Simulation summary

Q: What does DFT-PBEsol give for LaCuSi (P6_3/mmc, no. 194)?
A: The bulk modulus B is 89 GPa.

Task: estimate the r²SCAN+rVV10 result for Bi2TeS5 (P2_1/m, no. 11).
Answer: bulk modulus B 19 GPa

Q: What does r²SCAN+rVV10 give for Pd8ReSe15 (P1)?
A: The bulk modulus B is 73 GPa.

Q: What does DFT-r2SCAN give for CeFeCo (Imma, no. 74)?
A: The bulk modulus B is 98 GPa.

Task: estimate the DFT-r2SCAN result for AgZnInSe3 (C222_1, no. 20).
Answer: bulk modulus B 56 GPa

Task: estimate the r²SCAN+rVV10 result for La12Sn5S28 (P1, no. 1).
Answer: bulk modulus B 60 GPa

Q: What does DFT-r2SCAN give for HfFeSi2 (Immm)?
A: The bulk modulus B is 151 GPa.

Q: What does r²SCAN+U give for La4NiMnTi2O12 (P-1, no. 2)?
A: The bulk modulus B is 163 GPa.

Task: estimate the DFT-r2SCAN result for SmSF (P4/nmm, no. 129).
Answer: bulk modulus B 112 GPa

Task: estimate the r²SCAN+D4 result for AsTeSe2 (P1, no. 1).
Answer: bulk modulus B 8 GPa

Q: What does DFT-r2SCAN give for α-silver gallium oxide (R-3m, no. 166)?
A: The bulk modulus B is 160 GPa.
Experimentally, it has a bulk modulus of 169 GPa (3-layer polytype, powder, synchrotron XRD to 9.7 GPa).

Task: estimate the DFT-r2SCAN result for LaNi2B2 (C2/c, no. 15).
Answer: bulk modulus B 153 GPa

Q: What does r²SCAN+U give for Li5Ni2Fe5O12 (C2, no. 5)?
A: The bulk modulus B is 153 GPa.

Q: What does DFT-r2SCAN give for MgMo3S4 (P-1)?
A: The bulk modulus B is 93 GPa.

Q: What does r²SCAN+rVV10 give for LiGe3AsTe5 (R3m, no. 160)?
A: The bulk modulus B is 39 GPa.

Task: estimate the DFT-r2SCAN result for ThMn3Al2 (P6/mmm).
Answer: bulk modulus B 76 GPa

Q: What does r²SCAN+rVV10 give for GeTe2 (Fdd2)?
A: The bulk modulus B is 18 GPa.

Q: What does DFT-r2SCAN give for Na6UMo4O18 (P-1, no. 2)?
A: The bulk modulus B is 23 GPa.

Task: estimate the DFT-r2SCAN result for Hf3BN2 (Immm, no. 71).
Answer: bulk modulus B 241 GPa

Task: estimate the DFT-r2SCAN result for Sr6Cd5 (I4/mmm).
Answer: bulk modulus B 24 GPa

Task: estimate the DFT-PBEsol result for Zr15VSi16 (Cm).
Answer: bulk modulus B 153 GPa

Task: estimate the DFT-r2SCAN result for niobium iron antimonide (F-43m, no. 216).
Answer: bulk modulus B 179 GPa

Task: estimate the DFT-r2SCAN result for Y3CoO6 (Cmc2_1, no. 36).
Answer: bulk modulus B 142 GPa

Task: estimate the DFT-r2SCAN result for Mg3HgO4 (Pm-3m, no. 221).
Answer: bulk modulus B 154 GPa